Simulation summary

HfZn3 in Fm-3m by LDA → computed energy gap 0.0 eV
CaCN2 in R-3m by GW (G0W0 from PBE) → computed energy gap 5.5 eV
Mo2TiNb in Cmmm, No. 65 by AM05 → computed energy gap 0.0 eV
cesium silver antimony chloride double perovskite, +1.2% biaxial strain in the (111) plane by HSE06@PBE → computed energy gap 2.3 eV
anduoite (ruthenium diarsenide), -2.25% biaxial strain in the (100) plane by HSE06@PBE → computed energy gap 0.7 eV [lab value: unstrained RuAs2 (Pnnm): optical gap 0.8 eV (300 K, direct, approximate)]
CdTe (cadmium telluride) in P63/mmc, No. 194 by HSE03 → computed energy gap 0.0 eV [lab value: CdTe (F-43m): band gap 1.5 eV (bulk)]
rock salt barium selenide, at 2 GPa by MS2 → computed energy gap 2.2 eV [lab value: BaSe (Fm-3m) at ambient pressure: band gap 3.6 eV]
NiAgIr2 in P4/mmm by LDA → computed energy gap 0.0 eV
YB2 (yttrium diboride) in I4/mmm, No. 139 by r2SCAN+rVV10 → computed energy gap 0.0 eV [lab value: YB2 (P6/mmm): band gap 0 eV (metallic, no gap)]
ordered AlAs0.5Sb0.5 in P-4m2, No. 115, at 2 GPa by PBE0 → computed energy gap 2.0 eV
GaAl2N3 in P3m1 by HSE06@PBE → computed energy gap 4.3 eV [lab value: GaAl2N3 (alloy, P63mc): band gap 4.87 eV (film, optical transmittance and reflectance)]
α-rhombohedral boron, at 10 GPa by HSE06@PBE → computed energy gap 1.6 eV [lab value: B (phase not stated) at ambient pressure: band gap 1.55 eV (298 K)]